First-principles data

hexagonal Ti₆Si₂As (P-62m, No. 189) by HSE06 → computed band gap 0.00 eV
hexagonal BN, uniaxial strain ε = +3.6% along [1-100] by LDA → volume 8.7 Å³/atom; vs experimental value: unstrained BN (P63/mmc): volume 9.04 Å³/atom (diffraction)
InGeGaTe3 (C2) by WC → density of states within about 0.4 eV of the Fermi level 0.401 states/eV per atom
monoclinic IrRb₄O₄ (C2/m, No. 12), at the lattice parameters of Cs₄IrO₄ by MACE-MPA-0 (machine-learned potential) → lowest optical phonon at the zone centre (negative if imaginary) 47.29 cm⁻¹